crystal; space group; theory; result; observed
cubic ReNaO3; No. 227; DFT (r2SCAN); "maximum magnetic moment on an individual atom 0.95 μB; net magnetization 0.35 T; Fermi-level spin polarization magnitude 100 %; energy gain of the FM state over the most stable alternative spin configuration 33 meV per magnetic atom"; -
tetragonal LiBO2; No. 92; DFT (r2SCAN); calculated smallest direct band-gap energy E_g,dir 8.44 eV; LiBO2 (P21/c): optical gap 7.56 eV (vacuum-UV transmission cutoff)
hexagonal Ag3CsS2; No. 194; HSEsol; magnetic moment 0.0 μB/atom; -
LiYGeO4; Pnma; hybrid DFT (HSE06); magnetic moment 0.0 μB/atom; -
rhombohedral Ru3Nb4; No. 148; DFT (PBE); "calculated density 9.89 g/cc; energy relative to competing phases 1 meV/atom; cohesive energy per atom 7.10 eV per atom; N(E_F) 1.18 per eV per atom"; -
tetragonal PbPt7PdIr; No. 139; DFT (r2SCAN); "shear modulus of elasticity 62 GPa; E-modulus 169 GPa"; -
tetragonal La2CaSi2; No. 127; r²SCAN+rVV10; enthalpy of formation -0.8 eV per atom; -
tetragonal Bi2PtSc4; No. 140; DFT (r2SCAN); magnetic moment 0.0 μB/atom; -
rhombohedral WNaF7; No. 160; DFT (PBE); "calculated density 3.85 g/cc; energy relative to competing phases -13 meV/atom; cohesive energy per atom 4.69 eV per atom"; -
tetragonal Al2CaS4; No. 82; hybrid DFT (HSE06); calculated E_g 5.1 eV; Al2CaS4 (Fddd): band gap 4.63 eV (single crystal, 300 K, optical energy gap)
orthorhombic CoMoB; No. 62; DFT (PBE); magnetic moment 0.0 μB/atom; -
SnP2S6; R3; DFT (PBE); mean atomic volume 27 Å³/atom; -
rhombohedral VAg3O4; No. 160; r²SCAN+rVV10; mean atomic volume 14 Å³/atom; VAg3O4 (C2/c): volume 14.55 Å³/atom (153 K, diffraction)
monoclinic BiAsO4; No. 11; DFT (PBE); enthalpy of formation -1.3 eV per atom; BiAsO4 (phase not stated): formation enthalpy -795.21 kJ/mol (298.15 K)
rhombohedral CoPb2TeO6; No. 148; r²SCAN+U; "maximum magnetic moment on an individual atom 2.63 μB; net magnetization 0.00 T; energy gain of the FM state over the most stable alternative spin configuration -14 meV per magnetic atom"; CoPb2TeO6 (P21/c): ordered moment 2.43 μB (for Co, at 5 K, by neutron diffraction, on a powder)
BaAlO(BO3); P212121; DD-r²SCANH with spin-orbit coupling; calculated E_g 8.0 eV; -